Calculated properties

[GW (G0W0 from r²SCAN)] Na₂PdH₄ (I4/mmm), neutral Pd-site vacancy (V_Pd), 28-atom simulation cell: calculated largest spacing between adjacent energy levels near the Fermi level = 3.819 eV, calculated highest occupied to lowest unoccupied eigenvalue gap = 3.819 eV
[PBEsol] Zr₂PtS₆ (P-3m1): calculated largest spacing between adjacent energy levels near the Fermi level = 0.523 eV, calculated highest occupied to lowest unoccupied eigenvalue gap = 0.523 eV
[HISS] HgZnSn2Sb4 (I-4): calculated largest spacing between adjacent energy levels near the Fermi level = 0.351 eV, calculated highest occupied to lowest unoccupied eigenvalue gap = 0.351 eV
[HSE06] Pb₃Cd₂S₅ (C2/m), substitutional Sb on the Pb site (Sb_Pb) (site 1 of 2), 1/9 substitution: calculated largest spacing between adjacent energy levels near the Fermi level = 1.198 eV, calculated highest occupied to lowest unoccupied eigenvalue gap = 0.000 eV
[HSE06] CdHgZn2Se4 (P-42m), neutral Hg vacancy, 32-atom cell: calculated largest spacing between adjacent energy levels near the Fermi level = 1.520 eV, calculated highest occupied to lowest unoccupied eigenvalue gap = 0.000 eV
[Hartree-Fock] ZrTiGe₂O₈ (P2): calculated largest spacing between adjacent energy levels near the Fermi level = 13.69 eV, calculated highest occupied to lowest unoccupied eigenvalue gap = 13.69 eV
[HISS] α-PbO2-type tin dioxide (Pbcn), substitutional Ru on the Sn site (Ru_Sn), 1/8 substitution: calculated largest spacing between adjacent energy levels near the Fermi level = 3.245 eV, calculated highest occupied to lowest unoccupied eigenvalue gap = 3.245 eV, total spin moment per cell = 2 μ_B [expt.: SnO2 (Pbcn): band gap 3.74 eV (film, optical transmission)]
[HSE06] MgZnGa2Al2O8 (Imm2), neutral Mg-on-Ga antisite, 28-atom cell: calculated largest spacing between adjacent energy levels near the Fermi level = 4.963 eV, calculated highest occupied to lowest unoccupied eigenvalue gap = 0.000 eV, total spin moment per cell = 1 μ_B, maximum local spin moment = 0.212 μ_B
[HSE03] MgCd₂Hg₂S₅ (Imm2): calculated largest spacing between adjacent energy levels near the Fermi level = 1.353 eV, calculated highest occupied to lowest unoccupied eigenvalue gap = 1.353 eV
[PBEsol] SrP₂ (P2₁/c), substitutional Pb on the P site (Pb_P) (site 1 of 3), 1/24 substitution: calculated largest spacing between adjacent energy levels near the Fermi level = 0.288 eV, calculated highest occupied to lowest unoccupied eigenvalue gap = 0.000 eV [expt.: undoped SrP2 (P21/c): band gap 1.3 eV (UV-vis spectroscopy)]
[DD-r²SCANH] tin disulfide (SnS₂) (I4₁/amd), substitutional Na on the Sn site (Na_Sn), 1/8 substitution (remark: doubtful: the run may have ended in a false, metastable or unconverged electronic or spin state): calculated largest spacing between adjacent energy levels near the Fermi level = 1.396 eV, calculated highest occupied to lowest unoccupied eigenvalue gap = 0.000 eV, total spin moment per cell = 0.000 μ_B, maximum local spin moment = 0.000 μ_B [expt.: undoped SnS2 (CdI2 type, P-3m1): band gap 2.22 eV (single crystal, 300 K, indirect, allowed transitions, optical absorption)]
[HSE06] Rb₂CaMgSb₂ (P-4m2), neutral Rb-site vacancy (V_Rb), 24-atom simulation cell (remark: doubtful: the moment doesn't fit the electron count, so bands are partly filled on this k-mesh): calculated largest spacing between adjacent energy levels near the Fermi level = 1.722 eV, calculated highest occupied to lowest unoccupied eigenvalue gap = 0.000 eV, total spin moment per cell = 0.511 μ_B, maximum local spin moment = 0.053 μ_B